| formula | space group | system | theory | remark | result | lab value |
|---|---|---|---|---|---|---|
| hexagonal W2MoReS8 | P-6m2, hexagonal | pressurized to 1 GPa | r2SCAN+D3(BJ) | - | mean atomic volume 17.5 Å3/atom | - |
| hexagonal HoB2 | P6/mmm, hexagonal | - | WC | - | magnetic moment per atom 1.27 μB/atom | saturation moment per atom = 3.003 μB (single crystal, 2 K, SQUID magnetization at 5 T along the easy axis) |
| TaN | P-62m | +0.8% uniaxial strain along [0001] | PBEsol | - | density of states within about 0.2 eV of the Fermi energy 0.098 states/eV per atom; energy relative to the unstrained structure 1.309 meV per atom; applied uniaxial stress (σ > 0 for tension) 4.907 GPa | - |
| hexagonal CuInO2 | P-6m2, hexagonal | - | PBEsol | - | mean magnitude of the group velocity on the Fermi surface 2.549 10⁵ m/s; near-EF spin polarization -41.69 %; largest local spin magnetic moment μ_spin 0.174 Bohr magnetons | - |
| CuAu-ordered Al0.5Ga0.5N | - | - | GW (G₀W₀@PBE) | - | calculated Eg 3.82 eV | - |
| TiCo2Al | P4/mmm | - | PBE | - | mean atomic volume 12.4 Å3/atom | - |
| tetragonal Li3PS4 | I-42m, tetragonal | - | PBEsol | doubtful: it includes the strain energy of another functional's geometry | formation energy from the elements -0.94 eV per atom | - |
| MnFeP2O6 | - | two-dimensional structure | HSE06 | - | largest local spin magnetic moment μ_spin 4.538 Bohr magnetons | - |
| trigonal Li2HfF6 | P-31m, trigonal | - | PBE | - | mean atomic volume 11.4 Å3/atom | volume = 11.06 Å³/atom (293 K, diffraction) |
| tetragonal BaSrZr2O6 | P4/mmm, tetragonal | - | MACE-MPA-0 (machine-learned potential) | - | mean atomic volume 15.1 Å3/atom | - |
| GeCrTe3 | - | sheet, +4% biaxial strain in its plane | PBE | - | ionization potential 5.39 eV | - |
| cubic Be15Ti6Co8 | Fm-3m, cubic | - | PBE | - | formation energy from the elements -0.33 eV per atom | - |
| cubic ZrCu2Au | Fm-3m, cubic | - | MACE-MPA-0 (machine-learned potential) | - | B0 137 GPa | - |
| rhombohedral WNb2Mo3Co7 | R3m, rhombohedral | biaxially strained by +1.5% in the (11-20) plane, cell otherwise fixed | PBEsol | - | average nearest-neighbor distance 2.491 Å; shortest Co–neighbor distance in the first coordination shell 2.354 Å; first-shell Co bond distance (max.) 2.878 Å | - |
| tetragonal SnPb3 | P-4m2, tetragonal | lattice fixed to that of GePb3 | PBE | doubtful | mean magnitude of the group velocity on the Fermi surface 6.661 10⁵ m/s | - |
| trigonal PdNiCu2Sn4 | P-3m1, trigonal | - | SevenNet-l3i5 (machine-learned potential) | - | arithmetic mean of the Voigt and Reuss shear moduli 15.55 GPa; aggregate Young's modulus Y (VRH) 43.97 GPa; elastic stiffness c11 99.54 GPa; elastic stiffness c12 91.02 GPa; elastic stiffness c13 64.45 GPa; elastic stiffness c33 125.0 GPa | - |